SnZn2GeO6 (R3, no. 146), under biaxial strain of -2% in the (0001) plane; PBE; V/N 11 Å³ per atom
GaV3Ta3Ge (R3, no. 146), under an applied pressure of 20 GPa; PET-MAD-S 1.6 (machine-learned potential); V/N 14 Å³ per atom
CoIrSi4 (R-3m, no. 166); PBE; V/N 14 Å³ per atom
MoMnAs2Cl2 (Cm, no. 8), under biaxial strain of +2.4% in the (001) plane; rev-vdW-DF2; V/N 20 Å³ per atom
SiSn (Pm-3m, no. 221); PBEsol; V/N 21 Å³ per atom
NbCo (Pm-3m), +1% uniaxial strain along [111]; PBEsol; V/N 14 Å³ per atom
MnV3 (Cmmm, no. 65); PBE; V/N 13 Å³ per atom
Bi2MnS4 (R-3m, no. 166); rev-vdW-DF2; V/N 23 Å³ per atom
CuAgN (P6_3/mmc, no. 194), P63/mmc starting geometry; PBEsol; V/N 12 Å³ per atom
Cu3CdS4 (P4mm, no. 99); rev-vdW-DF2; V/N 19 Å³ per atom
GaP; MS2; V/N 21 Å³ per atom; vs lab value: volume = 20.24 Å³/atom (diffraction)
CdF2 (P4_2/mnm, no. 136), under biaxial strain of +2.4% in the (001) plane; PET-MAD-S 1.6 (machine-learned potential); V/N 16 Å³ per atom; vs lab value: unstrained CdF2 (Fm-3m): volume = 13.03 Å³/atom (diffraction)
In2Tl2IClBr2 (P4mm, no. 99); PBE; V/N 35 Å³ per atom
Ti4Si3Ge (P2/m, no. 10), under biaxial strain of +1.2% in the (001) plane; PET-OMat-S (machine-learned potential); V/N 15 Å³ per atom
NaCuS (P4/nmm), +3% biaxial strain in the (001) plane; PBEsol; V/N 17 Å³ per atom
SnGe4Pb (P2_1, no. 4); MACE-MPA-0 (machine-learned potential); V/N 28 Å³ per atom
NiCo3Si4 (R3, no. 146); MACE-MPA-0 (machine-learned potential); V/N 11 Å³ per atom
Si3Ge5 (Cm, no. 8); GFN1-xTB (tight binding); V/N 23 Å³ per atom
1T-HfSe2, under an applied pressure of 2 GPa; PBE+D3(BJ); V/N 23 Å³ per atom
InCuPd (P3m1, no. 156); PBE; V/N 16 Å³ per atom
InScN2 (R-3m, no. 166); r2SCAN; V/N 12 Å³ per atom
GeSi14C (P3m1, no. 156), +1.6% uniaxial strain parallel to [11-20]; PBEsol; V/N 19 Å³ per atom
Mn3Fe13 (P4/mmm, no. 123), under biaxial strain of -0.75% in the (001) plane; PBEsol; V/N 11 Å³ per atom
In4P3As (Cm, no. 8); PBEsol; V/N 26 Å³ per atom
HfPtSSe3 (P3m1); PBE+D3(BJ); V/N 22 Å³ per atom
MnCuO2 (P-1, no. 2), under an applied pressure of 1.5 GPa; PBE; V/N 12 Å³ per atom; vs lab value: MnCuO2 (C2/m) at ambient pressure: volume = 11.38 Å³/atom (diffraction)
Al6CuIr (P-6m2, no. 187); PBE; V/N 16 Å³ per atom
Nb2LiNaO6 (R3, no. 146); LDA; V/N 11 Å³ per atom
NbTiO4 (P-4m2, no. 115); SevenNet-0 (machine-learned potential); V/N 10 Å³ per atom
ferroelectric NbLiO3 (R3c, no. 161); PET-MAD-S 1.6+D3(BJ) (machine-learned potential); V/N 10 Å³ per atom; vs lab value: volume = 10.62 Å³/atom (293 K, diffraction)
Cs3LuI3Br3 (R3m), at 1 GPa; PBEsol; V/N 45 Å³ per atom
CoCu (P-6m2), +1.5% biaxial strain in the (10-10) plane; MEAM (force field); V/N 12 Å³ per atom